Computed values

Crystal & Space group & System & experimental value & Method & Remark & Result \\
\hline
tetragonal FePt$_{6}$Ni & P4/mmm & (001) biaxial strain, ε = +4.5% & - & PBEsol & - & DOS near E$_{F}$ (about ±0.4 eV) 1.299 states/eV per atom; spin polarization near the Fermi level -15.45 %; maximum spin magnetic moment on a single atom 3.210 Bohr magnetons; average of the two in-plane principal stresses (tension taken as positive) 9.092 GPa \\
Y5ScNi2Zn4 & C2/m & +3% biaxial strain in the (001) plane & - & AM05 & - & DOS near E$_{F}$ (about ±0.4 eV) 0.766 states/eV per atom \\
trigonal BaNbP$_{2}$O$_{8}$ & P-3m1 & - & - & rSCAN & doubtful: a missing or small moment may come from starting with too little spin, or none & DOS near E$_{F}$ (about ±0.4 eV) 0.383 states/eV per atom \\
Mg2Ru3O8 & C2/m & - & - & LDA & - & DOS near E$_{F}$ (about ±0.4 eV) 0.623 states/eV per atom; spin polarization near the Fermi level -14.04 %; maximum spin magnetic moment on a single atom 0.991 Bohr magnetons \\
hexagonal Fe$_{3}$InSn$_{2}$ & P6/mmm & 16 GPa & - & r2SCAN & - & DOS near E$_{F}$ (about ±0.4 eV) 0.365 states/eV per atom; maximum spin magnetic moment on a single atom 2.162 Bohr magnetons \\
tetragonal Ba$_{2}$CuNi$_{3}$P$_{8}$ & P-4m2 & -3.6% [110] uniaxial strain & - & PBEsol & - & DOS near E$_{F}$ (about ±0.4 eV) 0.322 states/eV per atom; strain energy 7.910 meV per atom; longitudinal stress in uniaxial tension (+) or compression (−) -4.005 GPa \\
tetragonal Ti$_{2}$RuNi$_{2}$Si$_{5}$ & I4mm & I4mm ordering, 69% unlike pairs & - & HSEsol & - & DOS near E$_{F}$ (about ±0.4 eV) 0.333 states/eV per atom \\
tetragonal Sr$_{2}$Cu$_{2}$BiSb & P-4m2 & - & - & HISS+SOC & - & DOS near E$_{F}$ (about ±0.4 eV) 0.037 states/eV per atom \\
trigonal Ba$_{6}$NiAu & P-31c & - & - & BEEF-vdW & - & DOS near E$_{F}$ (about ±0.4 eV) 0.989 states/eV per atom \\
Ta4MoSSe9 & R3m & - & - & rVV10 & - & DOS near E$_{F}$ (about ±0.4 eV) 0.558 states/eV per atom \\
MnPd4Pt & C2/m & - & - & HSE06 & - & DOS near E$_{F}$ (about ±0.4 eV) 0.596 states/eV per atom; spin polarization near the Fermi level -30.11 %; maximum spin magnetic moment on a single atom 4.479 Bohr magnetons \\
trigonal NbMoTe$_{4}$ & P-3m1 & (0001) biaxial strain, ε = +2% & - & optB88-vdW & - & DOS near E$_{F}$ (about ±0.4 eV) 0.469 states/eV per atom \\
trigonal AgPtB & P-3m1 & -1% [11-20] uniaxial strain & - & PBEsol & doubtful: the cells may differ in a second way, such as a distortion that only some of them made, so their differences needn't come from the stated change & DOS near E$_{F}$ (about ±0.4 eV) 0.378 states/eV per atom \\
ZrTa6C7 & C2/m & +2% biaxial strain in the (001) plane & - & r2SCAN & - & DOS near E$_{F}$ (about ±0.4 eV) 0.293 states/eV per atom; strain energy 17.87 meV per atom; average of the two in-plane principal stresses (tension taken as positive) 12.23 GPa \\
monoclinic WNb$_{3}$S$_{7}$Te & Pm & 1.5 GPa & - & r2SCAN+rVV10 & - & DOS near E$_{F}$ (about ±0.4 eV) 0.543 states/eV per atom \\
trigonal Sr$_{2}$AgHgBi$_{2}$ & P3m1 & (0001) biaxial strain, ε = -0.75% & - & MS1 & - & DOS near E$_{F}$ (about ±0.4 eV) 0.248 states/eV per atom \\
trigonal ordered HfWS$_{0.5}$Se$_{3.5}$ & P3m1 & - & - & rev-vdW-DF2 & - & DOS near E$_{F}$ (about ±0.4 eV) 0.360 states/eV per atom \\
TaW3Se8 & P-6m2 & +0.8% biaxial strain in the (0001) plane & - & r2SCAN & - & DOS near E$_{F}$ (about ±0.4 eV) 0.201 states/eV per atom \\
cubic ZrIrCuAl & F-43m & - & - & vdW-DF-cx & - & DOS near E$_{F}$ (about ±0.4 eV) 0.611 states/eV per atom \\
Rh3Ni3Ru2Al8 & P4/mmm & P4/mmm order with 67% unlike pairs & - & r2SCAN & - & DOS near E$_{F}$ (about ±0.4 eV) 0.360 states/eV per atom; energy difference ΔE with respect to the P4/mmm arrangement having 50% dissimilar-atom pairs 12.41 meV per atom \\
tetragonal Sr$_{2}$LaMn$_{2}$O$_{7}$ & I4mm & ferromagnetically ordered & Sr2LaMn2O7 (bilayer Ruddlesden-Popper, tetragonal, type-A AFM, I4/mmm): ordered moment = 2.63 μB (for Mn, 20 K, single crystal neutron diffraction) & WC & - & DOS near E$_{F}$ (about ±0.4 eV) 0.121 states/eV per atom; spin polarization near the Fermi level 59.98 %; maximum spin magnetic moment on a single atom 2.780 Bohr magnetons \\
tetragonal ZrNi$_{8}$ & I4/mmm & spin-unpolarized & - & TASK & - & DOS near E$_{F}$ (about ±0.4 eV) 1.460 states/eV per atom \\
monoclinic ordered SnSe$_{0.25}$S$_{0.75}$Te & Cm & - & - & r2SCAN+D3(BJ) & - & DOS near E$_{F}$ (about ±0.4 eV) 0.174 states/eV per atom \\
Tl-2212 (Ba$_{2}$CaCu$_{2}$Tl$_{2}$O$_{8}$) & - & 4 GPa & - & SG4 & - & DOS near E$_{F}$ (about ±0.4 eV) 0.153 states/eV per atom \\